1. W6Mo intermetallic (Fmmm), +0.75% strain applied along the [010] axis: DFT (PBEsol) average volume per atom 15.7 Å3/atom
2. B6N5P (P-6m2), at 2 GPa: MACE-MPA-0+D3(BJ) (machine-learned potential) average volume per atom 9.5 Å3/atom
3. ordered Ge1.5Si1.5N4 (Pm), +1.6% (010) biaxial strain: r2SCAN meta-GGA calculated min. direct gap 3.576 eV
4. ordered Ba0.5Ca0.5HfO3 (I-42m): DFT (PBE) ρ 7.493 g/cc, mean NN distance 2.203 angstrom, unit-cell edge length a 5.782 angstrom, lattice constant c 8.358 angstrom, average distance from the Ca site to its 12 nearest neighbors 2.916 angstrom
5. Hf2Ta3O10 (C2/m), on the lattice of Hf2Zr3O10: DFT (PBEsol) (remark: doubtful) N(E) within ~0.4 eV of EF 0.522 states/eV per atom
6. ordered Hf0.5Zr0.5O2 (P2_1/m): DFT (PBEsol) (remark: doubtful) hole effective mass (harmonic mean over directions) 1.808 m_e
7. Ag4AsI (I4/mmm): PET-OMAD-S (machine-learned potential) average volume per atom 22.3 Å3/atom
8. Co3Au3InSn intermetallic (Pmm2): MACE-MPA-0 (machine-learned potential) (remark: without LO-TO splitting) highest optical phonon frequency at Γ 217 cm⁻¹
9. niobium molybdenum sulfide (NbMo3S8) (Imm2), +2.4% (010) biaxial strain: PBE+D3(BJ) (remark: doubtful) N(E) within ~0.4 eV of EF 0.233 states/eV per atom
10. LiNbO6SrZr (F-43m): DFT (PBEsol) heat of formation -2.93 eV per atom
11. chromium iron carbide (Cr6Fe6C) (Fd-3m): DFT (PBE) maximum site-projected spin moment 1.060 μ_B
12. K2TeO3 (P-3), -4.5% biaxial strain in the (0001) plane, other dimensions held: DFT (PBEsol) (remark: without LO-TO splitting) highest optical phonon frequency at Γ 765 cm⁻¹
13. samarium vanadium nickel germanide (Sm2V2Ni3Ge3) (Ibam): DFT (PBE) average volume per atom 17.2 Å3/atom
14. AlBN2 (P3m1), -1.5% (0001) biaxial strain: HSE06 hybrid DFT calculated bandgap energy 5.24 eV
15. ScMnCo intermetallic (Imma): DFT (PBEsol) (remark: not the ground state) heat of formation -0.28 eV per atom
16. gallium aluminum phosphide (Ga2AlP3) (I-4m2), -0.5% strain applied along the [100] axis: DFT (PBEsol) lattice constant c 16.37 angstrom, ρ 3.559 g/cc, mean NN distance 2.355 angstrom, distance from phosphorus to the closest atom in its first coordination shell 2.352 angstrom, longest P bond length in the first coordination shell 2.362 angstrom, ⟨ε⊥⟩ 0.122 %
17. yttrium gallium aluminum nitride (YGaAl2N4) (Cm): DFT (PBEsol) aggregate shear-wave velocity VS 3.562 km s⁻¹, ΘD (elastic) 514.2 K
18. vanadium oxide (V2O3) (R-3m): PBE+rVV10L (remark: doubtful: it includes the strain energy of another functional's geometry) heat of formation -2.00 eV per atom; vs experimental value: V2O3 (trigonal, R-3c): formation enthalpy = -1218 kJ/mol
19. L10 AuCu (P4/mmm): PW91 (remark: doubtful: it relaxed to a cell whose proportions differ from the given one's by over 8%) N(E) within ~0.2 eV of EF 0.307 states/eV per atom, ⟨vF⟩ 10.14 10⁵ m/s
20. Ta2NbCo9 (P4/mmm), at 10 GPa: DFT (PBE) unit-cell edge length a 3.587 angstrom, lattice constant c 10.76 angstrom, ρ 11.82 g/cc, mean NN distance 2.535 angstrom, distance from niobium to the closest atom in its first coordination shell 2.533 angstrom, longest Nb bond length in the first coordination shell 2.536 angstrom
21. cadmium copper oxide (CdCu3O4) (P3m1): PET-OMat-S (machine-learned potential) bulk elastic modulus 116 GPa
22. 2H-AgGaO2: HSE06@PBE calculated bandgap energy 1.76 eV; vs experimental value: AgGaO2 (β, cristobalite type): band gap = 2.18 eV
23. CaZn2Ga2 (P4/nmm), on the lattice of BaZn2Ga2: PW91 N(E) within ~0.2 eV of EF 0.395 states/eV per atom
24. GeN4Si2 (Cc), -2.25% biaxial (001) strain at constant perpendicular cell length: DFT-LDA calculated bandgap energy 3.62 eV
25. HfMg2P4Si (I-4), under 10 GPa: DFT (PBEsol) average volume per atom 15.4 Å3/atom
26. FeS4Sb (Cmmm): DFT-LDA calculated bandgap energy 0.00 eV
27. Ag3Cu3SnSb (Pmm2), at 4 GPa: DFT (PBE) N(E) within ~0.2 eV of EF 0.220 states/eV per atom
28. ZB InP: PBE+D3(BJ) (remark: without LO-TO splitting) highest optical phonon frequency at Γ 296 cm⁻¹; vs experimental value: highest zone-centre phonon = 308.2 cm⁻¹ (zincblende, 4.2 K, quoted from earlier work)
29. calcium lead phosphide (Ca2PbP2) (P-4m2): HSE06 hybrid DFT calculated bandgap energy 0.50 eV
30. ordered Ba0.5Sr0.5HfO3 (P4/mmm): r2SCAN meta-GGA (remark: doubtful) hole effective mass (harmonic mean over directions) 1.304 m_e
31. rhenium cobalt germanide (ReCoGe2) (P2_1): PET-OMat-S (machine-learned potential) average volume per atom 14.1 Å3/atom
32. niobium tungsten molybdenum sulfide (NbW2MoS8) (Imm2), -4.5% strain applied along the [001] axis: GFN1-xTB (tight binding) (remark: doubtful: the average over energy may be far from the value at the Fermi level itself, and can even change the other way) N(E) within ~0.4 eV of EF 0.362 states/eV per atom